With DFT-PBEsol, we obtain for pyrite-type PbO2 an atomic volume of 12.9 Å3/atom. When PbO2 (P42/mnm) is measured, the volume is 13.88 Å³/atom (diffraction).
Calculations on Cu2HgSnSSe3 (Cm) (-1.5% uniaxial strain along [001]) with PET-OMat-S+D3(BJ) (machine-learned potential) yield an atomic volume of 23.4 Å3/atom.
With DFT-r2SCAN, we obtain for K2NbBr4I2 (I4/mmm) an atomic volume of 35.3 Å3/atom.
Calculations on Fe4P5O13 (P-1) with DFT-r2SCAN (remark: not the ground state) yield an atomic volume of 12.9 Å3/atom.
With DFT-HSE06, we obtain for Pd2Ga3 (P63/mmc) an atomic volume of 17.2 Å3/atom.
With DFT-r2SCAN, we obtain for CsCd4Bi3 (P4/mmm) an atomic volume of 34.3 Å3/atom.
With PET-OMat-S (machine-learned potential), we obtain for Zr2IrRh3 intermetallic (R-3m) an atomic volume of 16.7 Å3/atom.
Calculations on InAl3P3Sb (Pmm2) (+2% uniaxial strain along [001]) with rSCAN yield an atomic volume of 23.9 Å3/atom.
Calculations on Ga2Se2Te (I4_1md) (biaxial ε_∥ = +1.5%, (001) plane) with MACE-MPA-0 (machine-learned potential) yield an atomic volume of 30.7 Å3/atom. As measured, unstrained Ga2Se2Te (I41md) has a volume of 28.26 Å³/atom (diffraction).
Calculations on MnO (R-3m) with MACE-MPA-0 (machine-learned potential) (remark: doubtful) yield an atomic volume of 11.7 Å3/atom. Experimentally, MnO (Fm-3m) has a volume of 10.97 Å³/atom (diffraction).
With DFT-r2SCAN, we obtain for BaPt4O8 (R-3m) an atomic volume of 16.2 Å3/atom.
Calculations on Cs2FeBrF6 (I4/mmm) (spins ferromagnetic) with DFT-r2SCAN (remark: doubtful: the cells may differ in a second way, such as a distortion that only some of them made, so their differences needn't come from the stated change) yield an atomic volume of 19.9 Å3/atom.
With rVV10, we obtain for NbVS2Se2 (P-3m1) an atomic volume of 20.3 Å3/atom.
With DFT-r2SCAN, we obtain for Ga2AlNSb2 (P3m1) an atomic volume of 22.9 Å3/atom.
Calculations on Mn3Ni7 (C2/m) with MACE-MPA-0 (machine-learned potential) (remark: not the ground state) yield an atomic volume of 11.6 Å3/atom.
Calculations on Np (P4/nmm) (biaxial ε_∥ = +2.4%, (001) plane) with DFT-PBEsol yield an atomic volume of 18.0 Å3/atom. As measured, unstrained Np (Pnma) has a volume of 19.22 Å³/atom (diffraction).
Calculations on Sn6TeSe (Pmm2) with PET-OMAD-S (machine-learned potential) yield an atomic volume of 27.7 Å3/atom.
Calculations on tantalum hafnium oxide (Ta3HfO8) (I4/mmm) with DFT-r2SCAN yield an atomic volume of 10.4 Å3/atom.
Calculations on Ga5Al2As4P3 (R3m) with PET-OMAD-S (machine-learned potential) yield an atomic volume of 21.6 Å3/atom.
With DFT (LDA), we obtain for PuS (Pm-3m) an atomic volume of 18.4 Å3/atom. Experimentally, PuS (Fm-3m) has a volume of 21.14 Å³/atom (diffraction).
With DFT-r2SCAN, we obtain for SrCoCuZn intermetallic (R3m) an atomic volume of 20.8 Å3/atom.
With rVV10, we obtain for SrBi4O6Br2 (I4/mmm) an atomic volume of 19.8 Å3/atom.
With rVV10, we obtain for C2Cl4N3P (Cmcm) (at 1 GPa) an atomic volume of 18.0 Å3/atom.
With MEAM (force field), we obtain for Fe7Al2 (P-3m1) (at 2.5 GPa) an atomic volume of 11.8 Å3/atom.